Simulation summary

r²SCAN gives Co2Ni4B (#139) (remark: the magnetic order is undecided) a maximum magnetic moment on an individual atom of 1.97 Bohr magnetons, a μ_0M_s of 0.86 T, an unsigned degree of spin polarisation at EF of 59 % and a magnetic energy difference ΔE = E_other − EFM (lowest-energy other order) of 0.0 meV per magnetic atom.

HSE06 gives Y2NiSiO6 (#4) a maximum magnetic moment on an individual atom of 1.67 Bohr magnetons, a μ_0M_s of 0.00 T and a magnetic energy difference ΔE = E_other − EFM (lowest-energy other order) of -8 meV per magnetic atom.

r²SCAN+rVV10 predicts that Ti4Te5 (#15) has a maximum magnetic moment on an individual atom of 1.06 Bohr magnetons, a μ_0M_s of 0.00 T, an unsigned degree of spin polarisation at EF of 75 % and a magnetic energy difference ΔE = E_other − EFM (lowest-energy other order) of -20 meV per magnetic atom.

r²SCAN predicts that Co2RhSi (#164) (remark: the magnetic order is undecided) has a maximum magnetic moment on an individual atom of 2.08 Bohr magnetons, a μ_0M_s of 0.82 T, an unsigned degree of spin polarisation at EF of 53 % and a magnetic energy difference ΔE = E_other − EFM (lowest-energy other order) of 0.0 meV per magnetic atom.

PBEsol gives TiV (#221) a maximum magnetic moment on an individual atom of 1.27 Bohr magnetons, a μ_0M_s of 0.00 T, an unsigned degree of spin polarisation at EF of 0.00 % and a magnetic energy difference ΔE = E_other − EFM (lowest-energy other order) of -40 meV per magnetic atom.

r²SCAN gives ReCoCu2AuGe (#1) (remark: the magnetic order is undecided) a maximum magnetic moment on an individual atom of 0.65 Bohr magnetons, a μ_0M_s of 0.01 T, an unsigned degree of spin polarisation at EF of 4 % and a magnetic energy difference ΔE = E_other − EFM (lowest-energy other order) of 0.0 meV per magnetic atom.

r²SCAN+rVV10 gives VTe2 (#205) a maximum magnetic moment on an individual atom of 2.54 Bohr magnetons, a μ_0M_s of 0.45 T and a magnetic energy difference ΔE = E_other − EFM (lowest-energy other order) of 23 meV per magnetic atom.

r²SCAN+rVV10 gives 1T-CrS2 a maximum magnetic moment on an individual atom of 2.43 Bohr magnetons, a μ_0M_s of 0.48 T, an unsigned degree of spin polarisation at EF of 70 % and a magnetic energy difference ΔE = E_other − EFM (lowest-energy other order) of 45 meV per magnetic atom.

r²SCAN0 gives La2Sm3Th3O12 (#160) (remark: 4f moments left out; the magnetic order is undecided) a maximum magnetic moment on an individual atom of 0.26 Bohr magnetons, a μ_0M_s of 0.04 T and a magnetic energy difference ΔE = E_other − EFM (lowest-energy other order) of 0.0 meV per magnetic atom.

r²SCAN+U gives GeV2O5 (#70) a maximum magnetic moment on an individual atom of 1.49 Bohr magnetons, a μ_0M_s of 0.00 T and a magnetic energy difference ΔE = E_other − EFM (lowest-energy other order) of -73 meV per magnetic atom.

r²SCAN+U+rVV10 predicts that CoMoF7 (#65) has a maximum magnetic moment on an individual atom of 3.04 Bohr magnetons, a μ_0M_s of 0.00 T and a magnetic energy difference ΔE = E_other − EFM (lowest-energy other order) of -96 meV per magnetic atom.

r²SCAN gives Ba4IrO7 (#5) a maximum magnetic moment on an individual atom of 1.14 Bohr magnetons, a μ_0M_s of 0.00 T and a magnetic energy difference ΔE = E_other − EFM (lowest-energy other order) of -10 meV per magnetic atom.

revTPSS predicts that MoMn4OsZn2C (#47) has a maximum magnetic moment on an individual atom of 2.21 Bohr magnetons, a μ_0M_s of 0.93 T, an unsigned degree of spin polarisation at EF of 0.00 % and a magnetic energy difference ΔE = E_other − EFM (lowest-energy other order) of 24 meV per magnetic atom.

r²SCAN+U+rVV10 gives AuCr2SbO4 (#12) a maximum magnetic moment on an individual atom of 2.44 Bohr magnetons, a μ_0M_s of 0.00 T, an unsigned degree of spin polarisation at EF of 0.00 % and a magnetic energy difference ΔE = E_other − EFM (lowest-energy other order) of -21 meV per magnetic atom.

r²SCAN+rVV10 predicts that LaRuF7 (#14) (remark: the magnetic order is undecided) has a maximum magnetic moment on an individual atom of 1.14 Bohr magnetons, a μ_0M_s of 0.00 T and a magnetic energy difference ΔE = E_other − EFM (lowest-energy other order) of 0.0 meV per magnetic atom.

r²SCAN+U predicts that CrTi2O6 (#136) has a maximum magnetic moment on an individual atom of 1.75 Bohr magnetons, a μ_0M_s of 0.26 T and a magnetic energy difference ΔE = E_other − EFM (lowest-energy other order) of 5 meV per magnetic atom.

r²SCAN gives HfV6Rh (P4/nmm) a maximum magnetic moment on an individual atom of 1.23 Bohr magnetons, a μ_0M_s of 0.00 T, an unsigned degree of spin polarisation at EF of 0.00 % and a magnetic energy difference ΔE = E_other − EFM (lowest-energy other order) of -13 meV per magnetic atom.

r²SCAN+U gives MnFe2IrO6 (#2) a maximum magnetic moment on an individual atom of 3.92 Bohr magnetons, a μ_0M_s of 0.00 T and a magnetic energy difference ΔE = E_other − EFM (lowest-energy other order) of -75 meV per magnetic atom.

r²SCAN+rVV10 predicts that NiMnS2 (#122) has a maximum magnetic moment on an individual atom of 3.92 Bohr magnetons, a μ_0M_s of 0.48 T and an unsigned degree of spin polarisation at EF of 100 %.

Measurements on Sc3In (P63/mmc) find an ordered moment of 0.045 μB (for Sc, zero-field magnetization extrapolated to T = 0) and a saturation moment per atom of 0.0338 μB. r²SCAN gives hexagonal Sc3In (#194) a maximum magnetic moment on an individual atom of 0.46 Bohr magnetons, a μ_0M_s of 0.24 T, an unsigned degree of spin polarisation at EF of 80 % and a magnetic energy difference ΔE = E_other − EFM (lowest-energy other order) of 12 meV per magnetic atom.

r²SCAN+rVV10 predicts that FeGa2Te5 (#51) has a maximum magnetic moment on an individual atom of 3.37 Bohr magnetons, a μ_0M_s of 0.00 T, an unsigned degree of spin polarisation at EF of 0.00 % and a magnetic energy difference ΔE = E_other − EFM (lowest-energy other order) of -47 meV per magnetic atom.

r²SCAN+U gives NiRh2O4 (#74) a maximum magnetic moment on an individual atom of 1.63 Bohr magnetons, a μ_0M_s of 0.00 T and a magnetic energy difference ΔE = E_other − EFM (lowest-energy other order) of -5.1 meV per magnetic atom.

r²SCAN predicts that Fe21Al2B6 (Fm-3m) has a maximum magnetic moment on an individual atom of 3.05 Bohr magnetons, a μ_0M_s of 1.91 T, an unsigned degree of spin polarisation at EF of 28 % and a magnetic energy difference ΔE = E_other − EFM (lowest-energy other order) of 47 meV per magnetic atom.

r²SCAN+U predicts that Cu4VO4 (#12) has a maximum magnetic moment on an individual atom of 1.39 Bohr magnetons and a μ_0M_s of 0.00 T.

r²SCAN gives Zr3FeCo2N (#227) a maximum magnetic moment on an individual atom of 2.90 Bohr magnetons, a μ_0M_s of 0.52 T, an unsigned degree of spin polarisation at EF of 17 % and a magnetic energy difference ΔE = E_other − EFM (lowest-energy other order) of 152 meV per magnetic atom.

r²SCAN gives CaCr6Sn (Pmma) a maximum magnetic moment on an individual atom of 3.00 Bohr magnetons, a μ_0M_s of 0.00 T and an unsigned degree of spin polarisation at EF of 0.00 %.

r²SCAN gives NaCrP2S6 (#14) a maximum magnetic moment on an individual atom of 2.70 Bohr magnetons, a μ_0M_s of 0.00 T and a magnetic energy difference ΔE = E_other − EFM (lowest-energy other order) of -20 meV per magnetic atom.

r²SCAN+U predicts that ZnMnGeO4 (#62) has a maximum magnetic moment on an individual atom of 4.24 Bohr magnetons, a μ_0M_s of 0.00 T and a magnetic energy difference ΔE = E_other − EFM (lowest-energy other order) of -15 meV per magnetic atom.

r²SCAN+rVV10 gives BiInNbTe5 (#143) (remark: the magnetic order is undecided) a maximum magnetic moment on an individual atom of 0.34 Bohr magnetons, a μ_0M_s of 0.02 T, an unsigned degree of spin polarisation at EF of 3 % and a magnetic energy difference ΔE = E_other − EFM (lowest-energy other order) of 0.0 meV per magnetic atom.

HSE06 gives Mn2GeO4 (Pnma) a maximum magnetic moment on an individual atom of 4.27 Bohr magnetons, a μ_0M_s of 0.00 T and a magnetic energy difference ΔE = E_other − EFM (lowest-energy other order) of -25 meV per magnetic atom.

r²SCAN predicts that Sr3Mo2Al3 (#63) (remark: the magnetic order is undecided) has a maximum magnetic moment on an individual atom of 0.07 Bohr magnetons, a μ_0M_s of 0.02 T and an unsigned degree of spin polarisation at EF of 16 %.

r²SCAN gives Ti3NbSe2 (#99) a maximum magnetic moment on an individual atom of 0.77 Bohr magnetons, a μ_0M_s of 0.00 T, an unsigned degree of spin polarisation at EF of 0.00 % and a magnetic energy difference ΔE = E_other − EFM (lowest-energy other order) of -26 meV per magnetic atom.